Computed values

Formula  Space group  System  Method  Remark  Result  measured
double perovskite strontium iron molybdate  #87  -  PBE  -  maximum local moment m_max 3.53 μB; saturation magnetisation μ_0M_s 0.37 T; magnitude of the spin polarisation P at the Fermi energy 100 %; energetic preference for ferromagnetism over the lowest-lying alternative ordering 75 meV per magnetic atom  saturation magnetisation 0.339 T (tetragonal double perovskite, low-temperature limit)
rutile CrO2  P42/mnm  double counting: following, kelvin: 600  PBEsol+DMFT at 600 K  -  magnetic-ion share of the DOS at whichever edge of that gap has the smaller share 0.0 %  -
magnesium molybdate  #38  -  HSE06  -  computed Eg^dir 5.90 eV; ρ 1.85 g/cm^3; energy above the lowest-energy combination of other phases 93 meV/atom  MgMoO4 (C2/m): band gap 4.97 eV (single crystal, optical absorption edge)
Ir1 Mg3  #194  -  r2SCAN  -  ρ 6.41 g/cm^3; energy above the lowest-energy combination of other phases 77 meV/atom; E_coh 3.34 eV per atom; D(EF) 0.33 per eV per atom  -
K2Nb2O5F  P4/mmm  -  r2SCAN  -  bulk modulus 175 GPa  -
CaBi3O4Te2  Amm2  -  r2SCAN  -  cell volume per atom 20.9 Å^3/atom  -
palladium triphosphide  #204  compare: mixture  LDA against the same mixture  -  ΔE_LDA vs. competing-phase mixture 17 meV/atom  -
Mn6SiBC2  Amm2  -  HSE06  -  electronic band gap at the HSE06 level 0.00 eV  -
RbLuF4  R-3m  -  r2SCAN  -  ρ 5.63 g/cm^3; energy above the lowest-energy combination of other phases 45 meV/atom; E_coh 5.31 eV per atom  -
I6 Ni1 Ra1  #166  -  r²SCAN+rVV10  -  ΔEf -0.77 eV per atom  -
I2 O12 Pd3  #5  -  r²SCAN+rVV10  -  cell volume per atom 12.3 Å^3/atom  -
C10 Cl4 S4  #2  -  r²SCAN+D4  -  net spin moment 0.00 μ_B/atom  -
Cs3Fe2F9  P63/mmc  -  r²SCAN+U  the magnetic order is undecided  maximum local moment m_max 3.97 μB; saturation magnetisation μ_0M_s 0.42 T; energetic preference for ferromagnetism over the lowest-lying alternative ordering 0.0 meV per magnetic atom  -
Li2 Ni3 O8 Ru1  #1  -  r²SCAN+U  -  maximum local moment m_max 1.56 μB; saturation magnetisation μ_0M_s 0.00 T; energetic preference for ferromagnetism over the lowest-lying alternative ordering -7.2 meV per magnetic atom  -
tribarium tungstate  #225  -  r2SCAN  -  clamped-ion permittivity ε∞ computed with the r2SCAN functional 4.19  -
Cu2 Li1 P1 S4  #31  -  PBE  -  net spin moment 0.00 μ_B/atom  -
Ca1 Fe2 Ge2  #139  -  r2SCAN  -  net spin moment 0.00 μ_B/atom  -
K3Y(BO3)2  Pnnm  -  diffusion Monte Carlo on cohesion (with LDA's fixed nodes, against r²SCAN)  -  diffusion Monte Carlo correction to the cohesive energy 0.05 eV per atom  -
LiCaC2N  P1  -  r2SCAN  -  cell volume per atom 12.3 Å^3/atom  -
Mg1 O5 V4  #12  -  r²SCAN+U  -  maximum local moment m_max 2.20 μB; saturation magnetisation μ_0M_s 0.00 T; energetic preference for ferromagnetism over the lowest-lying alternative ordering -290 meV per magnetic atom  -
Al2 Li1 Rb1 Se4  #9  -  a learned potential, harmonic, on a structure that the potential relaxed and DFT didn't  -  frequency of the softest zone-centre optic mode with a machine-learning interatomic potential (negative when imaginary) 48 cm^-1; MLIP highest zone-center phonon frequency without the non-analytical correction 445 cm^-1; lowest vibrational wavenumber among modes that double the unit cell (machine-learned force field, negative when imaginary) 30 cm^-1; MLIP minimum phonon frequency ω_min (negative if imaginary, otherwise 0) 0 cm^-1; upper limit of the phonon spectrum predicted by an ML potential 447 cm^-1; mean phonon frequency ⟨ω⟩ (MLIP) 198 cm^-1  -
N6 Nb2 Sc3  #12  -  r2SCAN  -  net spin moment 0.00 μ_B/atom  -
caesium hexachloroantimonate  #166  -  r²SCAN+rVV10  -  ΔEf -1.37 eV per atom  -
Ge1 Ni1 Pd1  #129  -  PBE  -  ρ 9.47 g/cm^3; energy above the lowest-energy combination of other phases -40 meV/atom; E_coh 4.52 eV per atom; D(EF) 0.17 per eV per atom  density 9.74 g/cm³ (PbFCl type, X-ray density, X-ray diffraction)
LiYTe2  I41/amd  -  HSE06  -  computed band gap Eg 1.55 eV  -
Ni3 Si4 Zr2  #64  -  PBE  -  cell volume per atom 13.8 Å^3/atom  -
Au2 Ge2 Li1 Na1  #44  -  r2SCAN  -  bulk modulus 62 GPa  -
Br9 Mo2 Rb3  #160  -  r2SCAN  -  ρ 4.25 g/cm^3; energy above the lowest-energy combination of other phases 10 meV/atom; E_coh 3.17 eV per atom  -
As1 K2 O5 V1  #6  start: HSE06  G0W0 from HSE06  -  minimum direct G0W0 band gap (HSE06 starting point) 3.71 eV; Eg^dir − Eg (HSE06+G0W0) 0.00 eV  -
BaLa3O4N  Cmc21  -  PBE  -  ρ 6.18 g/cm^3; E_coh 6.29 eV per atom  -
IrBS3  P-31m  -  r2SCAN  -  net spin moment 0.00 μ_B/atom  -
N2 Na1 U1  #15  -  r2SCAN  -  ρ 8.16 g/cm^3; energy above the lowest-energy combination of other phases 6 meV/atom; E_coh 5.30 eV per atom  -